| crystal | space group | system | theory | remark | result | measured |
|---|---|---|---|---|---|---|
| α-CaSiN<sub>2</sub> | - | geometry optimized with r2SCAN | G0W0@PBE | - | calculated minimum direct energy gap 5.13 eV | optical gap 4.16 eV (orthorhombic, approximate value, diffuse reflection spectrum) |
| filled skutterudite EuOs<sub>4</sub>Sb<sub>12</sub> | - | - | revPBE+D3 | - | lattice parameter a 9.274 Å | a = 9.319 Å (X-ray diffraction) |
| FeAl | Pm-3m, #221 | - | rev-vdW-DF2 | - | lattice parameter a 2.859 Å | a = 2.895 Å (cubic, cP2) |
| LuAu<sub>2</sub> | I4/mmm, #139 | - | DFT-PBEsol | - | lattice parameter a 3.618 Å; unit cell dimension c 8.852 Å | a = 3.623, c = 8.875 Å (MoSi2 type) |
| InSb2Se4Br | C2/m | - | DFT-r2SCAN | - | cohesion energy 2.87 eV atom⁻¹ | - |
| PrB<sub>6</sub> | Pm-3m, #221 | - | revTPSS | - | lattice parameter a 4.124 Å | a = 4.132 Å (polycrystal) |
| Ca<sub>4</sub>GdO(BO<sub>3</sub>)<sub>3</sub> | Cm, #8 | - | vdW-DF3-opt2 | - | bulk modulus B 105 GPa | - |
| FeB-type YNi | - | - | PET-OMat (a learned potential that was trained on PBE), at its own relaxed structure and not DFT's | - | heat of formation -0.44 eV atom⁻¹ | - |
| Na<sub>3</sub>WO<sub>4</sub>Cl | P4/nmm, #129 | - | DFT-r2SCAN | - | lattice parameter a 7.487 Å; unit cell dimension c 5.325 Å | a = 7.518, c = 5.36 Å (293 K, diffraction) |
| rock-salt CaO | Fm-3m | - | HSE06+D3 | - | bulk modulus B 125 GPa | bulk modulus 117 GPa |
| rock-salt PbTe | - | - | DFT-r2SCAN | - | cohesion energy 3.04 eV atom⁻¹ | cohesive energy 465 kJ/mol (heats of formation) |
| GaN | - | - | SCAN | - | elastic constant C<sub>33</sub> 419 GPa; elastic constant C<sub>44</sub> 102 GPa; elastic constant C<sub>66</sub> 115 GPa | C33 398 GPa (wurtzite, single crystal, bulk), C44 105 GPa (wurtzite), C66 123 GPa (give or take 10) |
| rutile (TiO<sub>2</sub>) | - | - | DFT (LDA) | - | lattice parameter a 4.548 Å; unit cell dimension c 2.917 Å | a = 4.592, c = 2.958 Å (rutile, powder, 300 K, experiment) |
| pyrophanite (MnTiO<sub>3</sub>) | R-3, #148 | - | SCAN | in its own antiferromagnetic order | total magnetic moment per atom 0.00 Bohr magnetons per atom | - |
| Ba<sub>6</sub>BiB<sub>3</sub>S<sub>12</sub> | P2<sub>1</sub>/c, #14 | geometry from r2SCAN plus rVV10 nonlocal correlation | r2SCAN0 | - | calculated band gap 4.38 eV | - |
| calomel (HgCl) | - | - | HSEsol | - | heat of formation -0.65 eV atom⁻¹ | formation enthalpy -264.9 kJ/mol for Hg2Cl2 (calomel, tetragonal, 298 K) |